First-principles data

| Compound | Space group | System | Theory | Average volume per atom [Å^3/atom] | experiment |
|---|---|---|---|---|---|
| NiPd₃Si₈ | Pm-3m, no. 221 | - | DFT-PBEsol | 15.2 | - |
| Ba₂Pb₃SnS₆ | C2, no. 5 | - | DFT-r2SCAN | 28.9 | - |
| LaYP2 | P4/mmm | - | PET-MAD-S 1.6 (machine-learned potential) | 25.4 | - |
| CdZn₅S₄Se₂ | P3m1, no. 156 | - | r²SCAN+D4 | 21.2 | - |
| germanium disulphide | Fdd2, no. 43 | - | DFT-HSE06 | 28.8 | volume = 24.82 Å³/atom (diffraction) |
| NaO3At | R3c | - | DFT (LDA) | 14.2 | - |
| CrTe2 | Pa-3 | - | r²SCAN+rVV10 | 24.7 | - |
| GeSi₆C | R3m, no. 160 | external pressure of 5 GPa | DFT (LDA) | 17.0 | - |
| HfZr₃SeTe₇ | Pm, no. 6 | - | rVV10 | 30.8 | - |
| bismuth orthotantalate | I4₁/a, no. 88 | - | AM05 | 13.3 | BiTaO4 (Pnna): volume = 13.72 Å³/atom (diffraction) |
| ordered Sn₀.₅Ge₀.₅ | R-3m, no. 166 | - | DFT-r2SCAN | 29.1 | - |
| Al₄P₂AsSb | R3m, no. 160 | (0001) plane strained biaxially by -1.5% | PET-OMAD-S (machine-learned potential) | 22.5 | - |
| silicon ditelluride | Ibam, no. 72 | (001) plane strained biaxially by +1.5% | HSE06+D3(BJ) | 32.0 | - |
| Al₆P₅As | P-4m2, no. 115 | - | PET-MAD-S 1.6 (machine-learned potential) | 20.9 | - |
| Ba2CdBi2 | Cmc21 | - | DFT-PBEsol | 38.4 | - |
| ordered Ge₀.₈₇₅Si₀.₁₂₅ | Cm, no. 8 | - | DFT-PBEsol | 22.4 | - |